Simulation summary

DFT-r2SCAN run on AgPd6Hf [Cmmm], P4/mmm order finished: atomic volume = 16 Å³ per atom
DFT-r2SCAN run on ZnHgCd2Se4 [Pm] finished: atomic volume = 27 Å³ per atom
DFT-r2SCAN run on Fe3WSi2 [P4/mmm], at 6 GPa finished: atomic volume = 11 Å³ per atom
SevenNet-0+D3(BJ) (machine-learned potential) run on CdK2Cl4 [C2/m] finished: atomic volume = 27 Å³ per atom
DFT-HSE06 run on SrAg2GeS2Se2 [P1], P1 order with 56% unlike pairs finished: atomic volume = 24 Å³ per atom
DFT-PBEsol run on Al2SeS [P2/m] (remark: doubtful) finished: atomic volume = 25 Å³ per atom
DFT-PBEsol run on Zr4V5 [I4/mmm], spins alternating (001) planes finished: atomic volume = 17 Å³ per atom
DFT-PBEsol run on UGe3 [Pm-3m] finished: atomic volume = 18 Å³ per atom; vs measured: volume = 18.60 Å³/atom (diffraction)
DFT-r2SCAN run on ZrGeO4 [R-3m] finished: atomic volume = 10 Å³ per atom; vs measured: ZrGeO4 (I41/a): volume = 10.41 Å³/atom (diffraction)
DFT-PBEsol run on UIrGe2 [Immm] finished: atomic volume = 18 Å³ per atom
PET-OMat-S (machine-learned potential) run on molybdenum diarsenide (MoAs2) [Cmc2_1] finished: atomic volume = 17 Å³ per atom; vs measured: MoAs2 (C2): volume = 16.77 Å³/atom (diffraction)
DFT-PBEsol run on BaCu4Sb2 [R-3m] finished: atomic volume = 20 Å³ per atom